Calculated properties

CoFe2Ni3 (P2/m) by DFT (LDA) -> N(E) within ~0.2 eV of EF 0.843 states/eV per atom, spin polarization near the Fermi level -45.34 %, highest spin magnetic moment among all atomic sites 2.466 μB
wurtzite ZnO (P63mc) by DFT-PBEsol -> V/N 11.8 Å^3/atom; vs measured: volume = 11.90 Å³/atom (298 K, diffraction)
Cs2LuS4Sc (P-3m1) by DFT-PBEsol -> theoretical minimum direct band gap 2.440 eV
Cd3TeS2 (C2) by DFT-r2SCAN -> V/N 25.0 Å^3/atom
Ba2LaNbO6 (C2/m) by DFT-r2SCAN -> V/N 16.2 Å^3/atom; vs measured: volume = 16.10 Å³/atom (diffraction)
GaSb (R-3m) by r²SCAN+D3(BJ) -> theoretical band gap 0.26 eV; vs measured: GaSb (F-43m): band gap = 0.73 eV (298 K)
MoS6SnW (Cm), +2% strain along [010], no Poisson relaxation by rVV10 -> strain energy 4.073 meV per atom, uniaxial tensile stress (negative in compression) 3.100 GPa
GaNiTa (F-43m) by DFT (LDA) (remark: doubtful: the gap is so narrow that the bands may be inverted) -> effective mass of electrons 0.24 m_0
ordered Hg0.5Zn0.5S (Pna2_1), (001) biaxial strain, ε = -1% by Stillinger-Weber (force field) -> lowest zone-centre optic mode frequency (negative when imaginary) 58.33 1/cm
As2OS (P-1) by DFT (LDA) (remark: doubtful: it includes the strain energy of another functional's geometry) -> alloy formation enthalpy from the C2/m parent compounds AsS and AsO 22.83 meV per atom
GaRhSr (P4/nmm), (001) biaxial strain, ε = +0.75% by DFT-PBEsol (remark: without LO-TO splitting) -> highest optical phonon frequency at Γ 228 1/cm
AlGa3Ge4Pt4 (P-43m) by AM05 -> N(E) within ~0.4 eV of EF 0.309 states/eV per atom, alloy formation enthalpy from the F-43m parent compounds PtAlGe and PtGaGe 0.280 meV per atom
GaIn2P3 (R3) by PET-OMat-S (machine-learned potential) -> VRH shear modulus G 35.80 GPa, polycrystalline Young's modulus (Hill) 90.08 GPa, elastic constant C11 112.9 GPa, elastic constant C12 43.94 GPa, elastic constant C13 27.24 GPa, elastic constant C33 136.1 GPa
Cd3SSe2 (Immm) by BEEF-vdW -> ΔEf -0.51 eV per atom
BaO6SrZr2 (R3) by vdW-DF3-opt1 -> V/N 15.4 Å^3/atom
CuGeSiZr (P4/nmm) by SevenNet-l3i5 (machine-learned potential) -> lowest zone-centre optic mode frequency (negative when imaginary) 87.47 1/cm